First-principles data

(110)-oriented 3C-silicon carbide surface, 6.2 Å film, hydrogen-capped
functional: GLLB-SC
calculated band gap: 4.12 eV
measured: bulk SiC (3C, F-43m): band gap 2.3 eV (indirect)

WMo2S4Se2 (P3m1), neutral Mo vacancy (next to 6 S), 36-atom cell, from the pure elements
functional: rev-vdW-DF2
defect formation energy: 6.61 eV

ordered Sc0.5In0.5N (R-3m, rhombohedral)
functional: DFT (PBEsol)
static permittivity: 42.6

(010)-oriented ordered Hf0.5Ti0.5Si2 surface (Amm2, orthorhombic), 3.6 Å film
functional: AM05
remark: doubtful: it includes the strain energy of another functional's geometry
surface energy: 2.35 J/m²

Ta2NbWO8 (Pmmm, orthorhombic)
functional: DFT (r2SCAN)
remark: doubtful: the cell and its end members may not have kept one structure
energy of mixing from TaNbO4 and TaWO4 in the Pmmm structure: 6.657 meV/atom

cubic zinc indium sulfide (Fd-3m, cubic)
functional: PBEsol+D3(BJ)
volume: 20.5 Å³ per atom
measured: volume 21.21 Å³/atom (diffraction)

(11-20)-oriented CaSiGe surface (R3m, rhombohedral), 5.8 Å film
functional: DFT (r2SCAN)
work function: 3.63 eV

Ga4AlN3P2 (R3m, rhombohedral), silicon-for-nitrogen substitution (next to 1 Al and 3 Ga), 11.1% Si
functional: DFT (PBEsol)
lattice constant a: 3.458 Å
lattice constant c: 43.46 Å
mean distance from the doped site to its 4 nearest neighbours: 2.301 Å
change in volume per atom: 4.539 %

CrPb2O5 (C2/m), neutral H interstitial, 32-atom cell
functional: DFT (r2SCAN)
largest shift of a host atom: 0.332 Å

GaAl3As2SbP (Pm, monoclinic), neutral aluminum vacancy (next to 3 As and 1 Sb), 32-atom cell
functional: PBE0
remark: doubtful
net spin moment of the cell: 1 μB

β-MoGe2 (I4/mmm), (110) surface, 9.4 Å film
functional: DFT (PBEsol)
work function: 4.37 eV

ferric oxide (Fe2O3) (R-3c, rhombohedral), (0001) face, 8.8 Å film
functional: DFT (PBEsol)
work function: 3.81 eV
measured: Fe2O3 (α, R-3c): work function 5.4 eV (single crystal, (0001) face, polished and annealed)

(111)-oriented diamond-cubic germanium surface (Fd-3m, cubic), 16.6 Å film, hydrogen-capped
functional: HSEsol
calculated band gap: 0.77 eV

FeSi-type RuSi (P213)
functional: SevenNet-l3i5 (machine-learned potential)
volume: 13.4 Å³ per atom

(110)-oriented MoGeSi surface (I4mm, tetragonal), 6.9 Å film
functional: DFT (PBEsol)
work function: 4.28 eV

MgCd3Zn2O6 (Cm, monoclinic)
functional: MACE-MPA-0 (machine-learned potential)
shear modulus (Hill average): 41.59 GPa
Young's modulus (Hill average): 111.7 GPa
highest zone-centre vibration of the computed cell: 468.8 cm⁻¹
energy of mixing from Mg2ZnO3 and Cd2ZnO3 in the C2/m structure: 34.02 meV/atom
Poisson's ratio (Hill average): 0.343
longitudinal speed of sound in a polycrystal: 5.057 km/s